barium chromate(V) (R$\bar{3}$m) by r²SCAN -> length of lattice vector a 5.743 Å, c-axis length 21.38 Å, density ρ 5.253 g/cm3, mean nearest-neighbour distance 1.919 Å, smallest first-neighbour distance of barium 2.618 Å, longest Ba bond length in the first coordination shell 2.926 Å; vs measured: a = 5.745, c = 21.388 Å (296 K, diffraction), density 5.25 g/cm³ (hexagonal, 298 K)